DFT results

| Formula | Space group | System | Functional | Remark | Result | experiment |
|---|---|---|---|---|---|---|
| ordered Cd0.5Hg0.5S0.5Se0.5 | #156 | -0.8% [0001] uniaxial strain | DFT-HSE06 | - | calculated smallest direct gap 0.512 eV | - |
| Fe3Co2Mn | Cmmm | - | DFT-PBE | - | volume 11.5 Å³ per atom | - |
| Ge2 O4 Sn1 | #55 | - | DFT-PBEsol | - | density 5.386 g/cm³; mean distance to the nearest neighbour 1.995 Å; lattice constant a 7.213 Å; lattice constant b 8.999 Å; lattice constant c 3.115 Å; mean distance from the Ge site to its 6 nearest neighbours 2.565 Å | - |
| Cs2HgSe | Fm-3m | - | DFT-PBEsol | - | lowest optical phonon at the zone centre (negative if imaginary) 37.80 cm⁻¹; mean electronic relative permittivity 6.720; long-wavelength refractive index (mean over directions) 2.592; birefringence (extraordinary less ordinary index) 0.000 | - |
| BaCdAsF | P4/nmm | - | DFT-PBEsol | doubtful | mean electronic relative permittivity 8.546; long-wavelength refractive index (mean over directions) 2.923 | - |
| Na2 O1 | #224 | - | PET-OMAD-S (machine-learned potential) | doubtful: the cell is unstable against strain in DFT | bulk modulus 34 GPa | Na2 O1 (Fm-3m): bulk modulus 55.6 GPa (synchrotron powder X-ray diffraction in a diamond anvil cell) |
| Br6 Cd1 Cs2 Pb1 | #123 | - | DFT (LDA) | - | volume 35.1 Å³ per atom | - |
| LiInSe2 | Pna21 | - | DFT-r2SCAN | - | volume 26.4 Å³ per atom | - |
| TaNiSi | F-43m | - | DFT-PBE | without LO-TO splitting | highest zone-center phonon frequency 297 cm⁻¹ | - |
| Cd1 O2 Sn1 | #99 | pressurized to 2 GPa | rev-vdW-DF2 | without LO-TO splitting | highest zone-center phonon frequency 466 cm⁻¹ | - |
| MgZnNI | R3m | at 16 GPa | MACE-MPA-0 (machine-learned potential) | - | volume 14.9 Å³ per atom | - |
| Hf1 O2 | #12 | +1.6% biaxial strain in (100), no Poisson relaxation | DFT-PBE | - | calculated band gap 4.70 eV | Hf1 O2 (phase not stated): band gap 6.0 eV (gate oxide) |
| WMo3Se2Te6 | Imm2 | +1.5% shear strain between [001] and [100] | rVV10 | - | energy relative to the unstrained cell 0.839 meV/atom; shear stress 0.705 GPa | - |
| ordered NbS0.75Te1.25 | #6 | - | rev-vdW-DF2 | - | formation energy -0.70 eV per atom | - |
| La1 Lu1 O3 | #156 | -2.4% biaxial strain in (0001), no Poisson relaxation | DFT-PBE | - | mean distance to the nearest neighbour 2.262 Å; longest distance from Lu to its first shell of neighbours 2.157 Å | - |
| Ge1 N2 O1 Si1 | #1 | P1 ordered phase, 52% dissimilar pairs | SevenNet-0 (machine-learned potential) | - | volume 13.2 Å³ per atom | - |